Computed values

PBEsol predicts that clinocervantite (SbO2) (under uniaxial strain of -1.5% in the [100] direction) has a calculated smallest direct gap of 2.381 eV. Experiment gives unstrained SbO2 (Pna21) a band gap of 3.26 eV (powder, UV-vis absorption at room temperature).

PBE gives Ba2HgFeS4 [P4/mmm] (+1% biaxial strain in the (110) plane, other dimensions held) a calculated VBM–CBM gap of 0.00 eV.

MACE-MPA-0 (machine-learned potential) gives Zn2BiBr [R-3m] (remark: doubtful: it relaxed to a cell whose proportions differ from the given one's by over 8%) an elastic tensor component C11 of 42.97 GPa, an elastic tensor component C12 of 45.04 GPa, an elastic tensor component C13 of 33.61 GPa, an elastic tensor component C33 of 53.87 GPa and an elastic tensor component C44 of 1.22 GPa.

PET-OMat-S (machine-learned potential) gives SnGe4Si [P3m1] a formation enthalpy of 0.06 eV/atom.

optB88-vdW gives V2W2CN3 [Pmm2] (under biaxial strain of +2% in the (001) plane) a mean density of states in a window of roughly ±0.2 eV centred on EF of 0.326 states/eV per atom, an energy relative to the unstrained structure of 18.00 meV/atom and an average in-plane stress (tensile positive) of 14.58 GPa.

PBEsol gives rock-salt ZrN [Fm-3m] (at 2.5 GPa) a lattice parameter a of 4.540 Å, a density of 7.471 g/cm^3, an average nearest-neighbor distance ⟨dNN⟩ of 2.270 Å, a shortest Zr nearest-neighbour distance of 2.270 Å, a first-shell Zr bond distance (max.) of 2.270 Å and a volume change of -0.908 %. Measurements on ZrN (Fm-3m) at ambient pressure find a density of 7290 kg/m³ (theoretical, fully dense). Measurements on ZrN (rock salt, Fm-3m) at ambient pressure find a = 4.61 Å.

EAM (force field) gives AgAl [P-6m2] (under biaxial strain of +1.6% in the (0001) plane) (remark: doubtful: it relaxed to a cell whose proportions differ from the given one's by over 8%) an energy relative to the unstrained structure of 5.023 meV/atom and an average in-plane stress (tensile positive) of 2.804 GPa.

r²SCAN gives In6Sb5N [P31m] a mean atomic volume of 30.9 Å³/atom.

r²SCAN gives rock-salt HfC [Fm-3m] (under biaxial strain of +2% in the (001) plane) (remark: without LO-TO splitting) a highest optical phonon frequency at Γ of 448 cm^-1.

PBE predicts that TiNiSi [F-43m] has a lattice parameter a of 5.575 Å, a density of 5.162 g/cm^3, an average nearest-neighbor distance ⟨dNN⟩ of 2.414 Å, a shortest Si nearest-neighbour distance of 2.414 Å and a first-shell Si bond distance (max.) of 2.414 Å.

r2SCAN+rVV10 gives ordered Sn0.25Si0.75O2 [C2] (remark: doubtful) a harmonic mean of the directional hole effective masses of 4.180 m_e.

PET-OMAD-S (machine-learned potential) predicts that Zr4CdAlC2 [P-6m2] has a lowest zone-centre optic mode frequency (negative when imaginary) of 51.97 cm^-1.

PBEsol predicts that FeCoNi6 [P4/mmm] has a mean density of states in a window of roughly ±0.2 eV centred on EF of 1.265 states/eV per atom, a spin polarization P close to the Fermi level of -75.20 % and a highest spin magnetic moment among all atomic sites of 2.795 μB.

r²SCAN predicts that WAl2 [P6_222] (at the lattice parameters of WSi2) has a calculated VBM–CBM gap of 0.00 eV.

PBE predicts that YAg [Pm-3m] has an elastic tensor component C44 of 34.34 GPa, a polycrystalline Poisson's ratio ν (Hill average) of 0.318, a longitudinal wave velocity of the polycrystalline aggregate of 3.914 km s⁻¹, a vt (polycrystal) of 2.023 km s⁻¹ and a Debye temperature (elastic) of 233.2 K. When it is measured, the C44 is 37.2 GPa (300 K, experiment quoted from Morris et al. 2004).

PBE gives TiNbSi4 [Amm2] (remark: doubtful: it includes the strain energy of another functional's geometry) a formation enthalpy of -0.48 eV/atom.